Computed values

When Hf4SnS4Se6 (P3m1) (+3% uniaxial strain along [1-100], other dimensions held) is calculated with rev-vdW-DF2, the computed smallest direct gap is 0.852 eV.
We ran r2SCAN on KAgCl3 (R-3c) ((0001) plane strained biaxially by -0.8%) and found that its density of states within about 0.2 eV of the Fermi level is 0.263 states/eV per atom, its energy relative to the unstrained cell is 0.619 meV/atom and its mean in-plane stress, positive in tension is -0.419 GPa.
We ran r2SCAN-L on Ge3S4Te2 (P3m1) (-0.5% biaxial strain in the (0001) plane) and found that its density of states within about 0.2 eV of the Fermi level is 0.475 states/eV per atom.
We ran SevenNet-l3i5+D3(BJ) (machine-learned potential) on ZrTe2O6 (P-3m1) and found that its volume is 17 Å³/atom.
When cubic perovskite BaFeO3 (-2.4% strain applied along the [111] axis) is calculated with PET-OMat-S (machine-learned potential), the energy relative to the unstrained cell is 5.364 meV/atom and the uniaxial stress, positive in tension is -5.580 GPa.
When CsZnCdBO3Cl2 (R3) (at 0.5 GPa) is calculated with HSE06, the volume is 25 Å³/atom.
We ran r2SCAN on Cu2CdGeTe4 (I-4) ((001) plane strained biaxially by -3%) and found that its volume is 28 Å³/atom.
When CaSn2Te3 (P-3m1) ((0001) plane strained biaxially by -2%) is calculated with LDA, the computed band gap is 0.5 eV.
When SrCaCu4O4 (I-4m2) (+6.75% shear strain between [100] and [001]) is calculated with PET-OMAD-S (machine-learned potential), the energy relative to the unstrained cell is 4.423 meV/atom and the shear stress is 1.840 GPa.
We ran r2SCAN on Fe4Co4N (I4/mmm) and found that its density of states within about 0.2 eV of the Fermi level is 0.479 states/eV per atom, its spin polarisation near the Fermi level is -38.71 % and its largest spin moment on one atom is 2.845 μB.
When Cu2HgSnS2Se2 (P1) is calculated with PBEsol, the volume is 23 Å³/atom.
We ran HSE06 on Ga2Al2P3Sb (Cm) and found that its volume is 22 Å³/atom.
When Cu2SnP2 (I-42d) is calculated with r2SCAN, the formation energy is 0.0 eV/atom.
We ran OFR2 on Y4CuZn (P4/mmm) and found that its volume is 25 Å³/atom.
We ran HSE06 on anti-K2NiF4-type Ca4As2O and found that its lattice constant a is 4.545 Å, its lattice constant c is 15.43 Å, its density is 3.398 g/cm³, its mean distance to the nearest neighbour is 2.575 Å, its shortest distance from O to its first shell of neighbours is 2.273 Å and its longest distance from O to its first shell of neighbours is 2.273 Å. When it is measured, a = 4.537 Å.
We ran MACE-MPA-0 (machine-learned potential) on Co2NiIr2Al5 (P-1) (atomic ordering with C2/m symmetry) and found that its energy relative to the Cm order is 2.122 meV/atom.